Calculated properties

Task: estimate the DFT (r2SCAN) result for Sc<sub>4</sub>HfCd<sub>5</sub> (P4/mmm, No. 123).
Answer: elastic tensor component C<sub>33</sub> 95.60 GPa, elastic tensor component C<sub>44</sub> 66.71 GPa, ν<sub>H</sub> 0.303, longitudinal sound velocity v<sub>l</sub> (polycrystalline) 4.233 km/s, transverse wave speed c<sub>T</sub> in a polycrystalline solid 2.251 km/s and elastic-constant Debye temperature T<sub>D</sub> 268.8 K

Task: estimate the Hartree-Fock result for SnO<sub>2</sub> (I-42d, No. 122).
Answer: elastic tensor component C<sub>33</sub> 32.89 GPa, elastic tensor component C<sub>44</sub> 9.45 GPa, ν<sub>H</sub> 0.209, longitudinal sound velocity v<sub>l</sub> (polycrystalline) 3.135 km/s, transverse wave speed c<sub>T</sub> in a polycrystalline solid 1.902 km/s and elastic-constant Debye temperature T<sub>D</sub> 212.3 K
Experimentally, SnO2 (P42/mnm) has a Poisson's ratio of 0.29 (single crystal, Voigt-Reuss-Hill average of ultrasonic elastic constants), a transverse speed of sound of 3.75 km/s (polycrystal, ultrasonic) and a Debye temperature of 570 K. Experimentally, SnO2 (rutile, P42/mnm) has a longitudinal speed of sound of 7.02 km/s.

Task: estimate the DFT (LDA) result for CdSb<sub>2</sub> (I4<sub>1</sub>22, No. 98).
Answer: elastic tensor component C<sub>33</sub> 69.59 GPa, elastic tensor component C<sub>44</sub> 26.85 GPa and ν<sub>H</sub> 0.335

Q: What does DFT (r2SCAN) give for Na<sub>2</sub>ThP<sub>2</sub> (P-3m1, No. 164)?
A: The elastic tensor component C<sub>33</sub> is 67.10 GPa, the elastic tensor component C<sub>44</sub> is 31.51 GPa, the ν<sub>H</sub> is 0.234, the longitudinal sound velocity v<sub>l</sub> (polycrystalline) is 4.564 km/s, the transverse wave speed c<sub>T</sub> in a polycrystalline solid is 2.688 km/s and the elastic-constant Debye temperature T<sub>D</sub> is 305.1 K.

Task: estimate the DFT (LDA) result for AsSb<sub>2</sub>Te<sub>4</sub> (R-3m, No. 166).
Answer: elastic tensor component C<sub>33</sub> 65.35 GPa, elastic tensor component C<sub>44</sub> 29.56 GPa and ν<sub>H</sub> 0.374

Task: estimate the DFT (PBEsol) result for V<sub>4</sub>C<sub>2</sub>InSn (P-6m2, No. 187) (fixed V<sub>4</sub>C<sub>2</sub>SnGe cell).
Answer: elastic tensor component C<sub>33</sub> 356.1 GPa, elastic tensor component C<sub>44</sub> 157.8 GPa, ν<sub>H</sub> 0.282, longitudinal sound velocity v<sub>l</sub> (polycrystalline) 6.630 km/s, transverse wave speed c<sub>T</sub> in a polycrystalline solid 3.651 km/s and elastic-constant Debye temperature T<sub>D</sub> 524.5 K

Task: estimate the DFT (LDA) result for SnS<sub>2</sub> (R-3m, No. 166).
Answer: elastic tensor component C<sub>33</sub> 32.57 GPa, elastic tensor component C<sub>44</sub> 14.29 GPa and ν<sub>H</sub> 0.240

Task: estimate the DFT (PBEsol) result for Rh<sub>3</sub>Ni<sub>3</sub>Ag<sub>2</sub>Al<sub>8</sub> (P4/mmm, No. 123).
Answer: elastic tensor component C<sub>33</sub> 176.9 GPa, elastic tensor component C<sub>44</sub> 99.60 GPa, ν<sub>H</sub> 0.342, longitudinal sound velocity v<sub>l</sub> (polycrystalline) 5.832 km/s, transverse wave speed c<sub>T</sub> in a polycrystalline solid 2.855 km/s and elastic-constant Debye temperature T<sub>D</sub> 402.6 K

Q: What does HSE12s give for Sr<sub>4</sub>ZnCdPb<sub>4</sub>O<sub>2</sub>S<sub>12</sub> (P-4, No. 81)?
A: The elastic tensor component C<sub>33</sub> is 76.08 GPa, the elastic tensor component C<sub>44</sub> is 15.56 GPa, the ν<sub>H</sub> is 0.298, the longitudinal sound velocity v<sub>l</sub> (polycrystalline) is 3.712 km/s, the transverse wave speed c<sub>T</sub> in a polycrystalline solid is 1.990 km/s and the elastic-constant Debye temperature T<sub>D</sub> is 222.5 K.

Q: What does DFT (r2SCAN) give for Mg<sub>2</sub>SSe (I-42d, No. 122)?
A: The elastic tensor component C<sub>33</sub> is 69.74 GPa, the elastic tensor component C<sub>44</sub> is 29.31 GPa, the ν<sub>H</sub> is 0.342, the longitudinal sound velocity v<sub>l</sub> (polycrystalline) is 5.471 km/s, the transverse wave speed c<sub>T</sub> in a polycrystalline solid is 2.680 km/s and the elastic-constant Debye temperature T<sub>D</sub> is 309.4 K.

Task: estimate the DFT (r2SCAN) result for MoIr<sub>7</sub> (P-6m2, No. 187).
Answer: elastic tensor component C<sub>33</sub> 672.5 GPa, elastic tensor component C<sub>44</sub> 116.1 GPa, ν<sub>H</sub> 0.306, longitudinal sound velocity v<sub>l</sub> (polycrystalline) 5.306 km/s, transverse wave speed c<sub>T</sub> in a polycrystalline solid 2.807 km/s and elastic-constant Debye temperature T<sub>D</sub> 384.5 K

Q: What does DFT (PBEsol) give for LaRhGa<sub>4</sub>Si<sub>2</sub> (P4/mmm, No. 123) (fixed LaRhAl<sub>4</sub>Si<sub>2</sub> cell)?
A: The elastic tensor component C<sub>33</sub> is 145.6 GPa, the elastic tensor component C<sub>44</sub> is 57.18 GPa, the ν<sub>H</sub> is 0.347, the longitudinal sound velocity v<sub>l</sub> (polycrystalline) is 4.730 km/s, the transverse wave speed c<sub>T</sub> in a polycrystalline solid is 2.290 km/s and the elastic-constant Debye temperature T<sub>D</sub> is 293.2 K.